Calculated properties

Task: estimate the rev-vdW-DF2 result for tetragonal RuBi4Br2 [I4/m] (+3% (110) biaxial strain) (remark: doubtful: the cells may differ in a second way, such as a distortion that only some of them made, so their differences needn't come from the stated change).
Answer: average electron effective mass 0.52 m0

Q: What does DFT (PBEsol) give for hexagonal RhCo3 [P-6m2] (-0.5% [0001] uniaxial strain)?
A: The average lateral strain is 0.115 %.

Task: estimate the SevenNet-l3i5 (machine-learned potential) result for Sc3TiSn2N2 [P3m1].
Answer: Hill shear modulus 52.15 GPa, E_Hill 135.9 GPa, elastic constant C11 184.5 GPa, elastic constant C12 91.47 GPa, elastic constant C13 75.77 GPa and elastic constant C33 184.1 GPa

Task: estimate the BEEF-vdW result for cubic Cu6GeWSe8 [F-43m] (remark: doubtful: it includes the strain energy of another functional's geometry).
Answer: E_form -0.27 eV atom⁻¹

Task: estimate the SevenNet-0 (machine-learned potential) result for Heusler TiNi2Ga.
Answer: volume per atom 12.7 A^3/atom
In the lab, it shows a volume of 12.71 Å³/atom (diffraction).

Task: estimate the r²SCAN+SOC result for orthorhombic Ta3O8 [Pmma] (uniaxial strain ∥ [010]: +1.5%, transverse dimensions constant).
Answer: computed band-gap energy 0.00 eV

Q: What does vdW-DF-C09 give for inverse Heusler Ti2FeGa?
A: The near-Fermi-level density of states (DOS, window half-width ≈ 0.2 eV) is 1.662 states/eV per atom and the mean Fermi velocity ⟨v_F⟩ is 1.524 10⁵ m/s.

Q: What does HSEsol give for tetragonal OsIn3 [P42/mnm]?
A: The computed band-gap energy is 0.73 eV.

Task: estimate the HISS result for monoclinic MnFe5CoGe [P2/m] (+2% (100) biaxial strain).
Answer: computed band-gap energy 0.00 eV

Task: estimate the EAM (force field) result for trigonal TiNiAl3 [P3m1].
Answer: elastic constant C11 48.99 GPa, elastic constant C12 73.89 GPa, elastic constant C13 47.31 GPa, elastic constant C33 106.9 GPa and elastic constant C44 8.63 GPa

Q: What does DFT (PBEsol) give for Bi2S2Te [Immm] (remark: without LO-TO splitting)?
A: The highest phonon wavenumber at q = 0 (without LO–TO splitting) is 207 cm-1.

Q: What does DFT (PBEsol) give for cubic VPd3 [Pm-3m] ((001) biaxial strain, ε_∥ = +1%, ε_⊥ = 0) (remark: doubtful)?
A: The mean Fermi velocity ⟨v_F⟩ is 2.084 10⁵ m/s.

Task: estimate the PET-MAD-S 1.6 (machine-learned potential) result for rhombohedral TaVSi2 [R-3m].
Answer: lowest zone-center optical phonon frequency (negative if imaginary) 156.2 cm-1

Q: What does r²SCAN+D3(BJ) give for CFN [Pmmn]?
A: The volume per atom is 16.4 A^3/atom.

Task: estimate the PBEsol+DMFT result for orthorhombic VMnCoPd [Pmmm] (in the VMnCoNi lattice).
Answer: long-time d-shell moment in the paramagnet (maximum over sites) 1.171 Bohr magnetons, maximum short-time (τ = 0) d-shell moment 2.269 Bohr magnetons and quasiparticle mass enhancement 1/Z 2.178

Q: What does PBEsol+U give for orthorhombic Ni4P2O9 [Pnma]?
A: The magnetization M is 0.53 Bohr magnetons per atom.